WSeTe, sheet, biaxial strain ε_∥ = -2% / PBE0@PBE / calculated E_gap 2.55 eV
orthorhombic gallium aluminum arsenide (Ga2AlAs3) in Imm2, no. 44 / DFT (PBEsol) / volume per atom 23.0 Å³/atom
monoclinic Zn2Pb3S3Se2 in Cm, no. 8 / r2SCAN meta-GGA / orientationally averaged effective hole mass (harmonic average) 0.756 m₀
monoclinic hafnium zirconium niobium nitride (Hf2Zr2NbN5) in Cm, no. 8 / PET-OMat-S (machine-learned potential) (remark: without LO-TO splitting) / highest phonon wavenumber at q = 0 (without LO–TO splitting) 524 cm-1
In2SeS, sheet / DFT-LDA / calculated E_gap 1.74 eV
rhombohedral lanthanum titanium iron oxide (La2TiFeO6) in R-3, no. 148, biaxial ε_∥ = +2%, (0001) plane / HSE03 / net magnetization 0.40 Bohr magnetons per atom
monoclinic molybdenum cobalt sulfide (Mo2CoS4) in C2/m, no. 12, biaxial ε_∥ = +0.5%, (001) plane / GFN1-xTB (tight binding) / volume per atom 16.1 Å³/atom [expt.: unstrained Mo2CoS4 (C2/m): volume = 15.82 Å³/atom (diffraction)]
hexagonal-diamond Ge in P63/mmc, +2.4% uniaxial strain along [11-20] / Tersoff (force field) / volume per atom 23.0 Å³/atom [expt.: unstrained Ge (Fd-3m): volume = 22.63 Å³/atom (298 K, diffraction)]
rhombohedral Al4NP2As in R3m, no. 160 / DFT (PBE) / G_VRH 37.47 GPa / VRH-averaged elastic modulus E 98.12 GPa / elastic stiffness constant C11 126.6 GPa / elastic stiffness constant C12 72.49 GPa / elastic stiffness constant C13 45.99 GPa / elastic stiffness constant C33 193.4 GPa
tetragonal Cd2TeS in P-4m2, no. 115 / DFT (PBE) / wavenumber of the lowest-lying optical phonon at the Brillouin zone centre (negative if imaginary) 42.20 cm-1
orthorhombic tridymite (SiO2) in C2221 / DFT (PBE) / volume per atom 15.7 Å³/atom [expt.: volume = 15.08 Å³/atom (diffraction)]
orthorhombic zirconium tantalum niobium nitride (ZrTa2NbN4) in Cmmm, no. 65 / SevenNet-l3i5 (machine-learned potential) / wavenumber of the lowest-lying optical phonon at the Brillouin zone centre (negative if imaginary) -145.0 cm-1
Sn2GeSi in P3m1, -0.75% biaxial strain in the (0001) plane / PET-OMAD-S (machine-learned potential) / volume per atom 27.4 Å³/atom
orthorhombic cobalt nickel silicide (CoNiSi2) in Pmm2, no. 25 / DFT (PBE) / net magnetization 0.08 Bohr magnetons per atom
trigonal In2PI in P3m1, no. 156, biaxial ε_∥ = +1.6%, (0001) plane / r2SCAN+D4 / density of states N(E) averaged over approximately E_F ± 0.4 eV 0.189 states/eV per atom
tetragonal Sn2CGe in P-4m2, no. 115 / r2SCAN meta-GGA / ΔE_f 0.61 eV/atom